Calculated properties

When monoclinic FeNi3B3 (No. 9) (biaxially strained by -1.6% in the (001) plane) is calculated with GGA-PBE, the mean atomic volume is 8 Å³/atom.
When tetragonal TiCoNiSi6 (No. 107) (at 6 gigapascals) is calculated with MACE-MPA-0 (machine-learned potential), the mean atomic volume is 14 Å³/atom.
When tetragonal SiS2 (I-42d) (+1.6% biaxial strain in the (001) plane) is calculated with r²SCAN, the mean atomic volume is 23 Å³/atom. In experiments on unstrained SiS2 (I-42d), the volume is 21.34 Å³/atom (diffraction).
We ran GGA-PBE on tetragonal Na3ScF2Cl4 (No. 139) and found that its mean atomic volume is 31 Å³/atom.
We ran MACE-MPA-0 (machine-learned potential) on rhombohedral ordered In0.4Al0.6P0.4As0.6 (No. 160) (biaxially strained by -1.5% in the (11-20) plane) and found that its mean atomic volume is 24 Å³/atom.
When tetragonal Rb5Sr2Bi3 (No. 139) is calculated with GGA-PBEsol, the mean atomic volume is 46 Å³/atom.
When cubic zirconium nitride is calculated with r²SCAN, the mean atomic volume is 12 Å³/atom. Experimentally, it has a volume of 11.99 Å³/atom (diffraction).
We ran CHGNet 0.3.0 (machine-learned potential) on monoclinic Te2GeO6 (No. 14) and found that its mean atomic volume is 16 Å³/atom. Measurements on it find a volume of 14.81 Å³/atom (293 K, diffraction).
When tetragonal ordered AlAs0.8Sb0.2 (No. 119) (biaxially strained by -1% in the (001) plane) is calculated with GFN1-xTB (tight binding), the mean atomic volume is 22 Å³/atom.
We ran GGA-PBE on orthorhombic Sr2ScTaO6 (No. 25) and found that its mean atomic volume is 14 Å³/atom.
When AuTeI (P21/c) (-3% biaxial strain in the (010) plane) is calculated with SevenNet-l3i5+D3(BJ) (machine-learned potential) (remark: doubtful: it relaxed to a cell whose proportions differ from the given one's by over 8%), the mean atomic volume is 30 Å³/atom. When unstrained AuTeI (P21/c) is measured, the volume is 32.36 Å³/atom (diffraction).
We ran rVV10 on trigonal W2MoS6 (No. 156) (biaxially strained by +3% in the (0001) plane) and found that its mean atomic volume is 19 Å³/atom.